Simulation summary

| compound | measured | method | net magnetic moment μ [μB per atom] |
|---|---|---|---|
| D03-ordered Fe₃Co | Fe0.75Co0.25 (alloy, Im-3m): saturation moment per atom = 2.45 μB (magnetization) | PBEsol | 2.27 |